{"compound": "Nb3Co3C", "space_group": "Fd-3m", "method": "r²SCAN", "net magnetization [μB/atom]": 0.63}
{"compound": "Zr2GaO", "space_group": "P63/mmc, no. 194", "method": "r²SCAN", "average volume per atom [Å³ per atom]": 15.8}
{"compound": "SrVTeO6", "space_group": "P-31c, no. 163", "method": "r²SCAN", "density [g/cm³]": 4.87, "formation energy ΔEcp relative to the most competing phases [meV per atom]": 22, "energy of cohesion [eV atom⁻¹]": 5.09}
{"compound": "Y2(CN2)NBr", "space_group": "Cmmm, no. 65", "method": "the study of doping limits (r²SCAN+rVV10, against HSE06's band edges)", "p-type Fermi-level pinning energy above the valence-band maximum [eV]": 0.49}
{"compound": "CaCu3Ru4O12", "space_group": "Im-3", "method": "GGA-PBEsol", "net magnetization [μB/atom]": 0.00}
{"compound": "MgZn3S4", "space_group": "P-43m", "method": "HSE", "computed Eg [eV]": 3.63, "lab value": "Zn0.75Mg0.25S (alloy, P63mc): band gap 3.95 eV (film, 300 K, optical transmission)"}
{"compound": "MgNi2(211)", "space_group": "Fd-3m, no. 227", "method": "r²SCAN+rVV10", "surface energy [J m-2]": 2.09}
{"compound": "Li2O (dilithium oxide)", "space_group": "Fm-3m, no. 225", "method": "HSE", "computed minimum direct band gap [eV]": 7.10}
{"compound": "Pd2Te(001)", "space_group": "Pnma, no. 62", "method": "RPBE", "RPBE ΔE_ads(*O) [eV]": 2.236, "E_ads of OOH (RPBE) [eV]": 4.34, "RPBE adsorption energy of O relative to that of OOH [eV]": -2.10}
{"compound": "Sc3Sb2Se", "space_group": "Immm, no. 71", "method": "r²SCAN+rVV10", "Wulff shape elongation": 1.01, "Wulff shape flatness": 1.01, "average surface energy of the equilibrium crystal shape [J m-2]": 0.69, "ΔEf (5 nm particle) [eV atom⁻¹]": -1.216, "Wulff crystal sphericity": 0.81}
{"compound": "Co2Al3", "space_group": "I4/mmm, no. 139", "method": "r²SCAN+rVV10", "remark": "the magnetic order is undecided", "net magnetization [μB/atom]": 0.00}
{"compound": "SmCu3Fe4O12", "space_group": "Im-3", "method": "r²SCAN", "remark": "4f moments left out", "largest site-resolved magnetic moment [Bohr magnetons]": 3.36, "magnetization [T]": 0.84, "absolute value of the spin polarization at EF [%]": 89, "energy advantage of parallel spin alignment over the best alternative arrangement [meV per magnetic atom]": 18}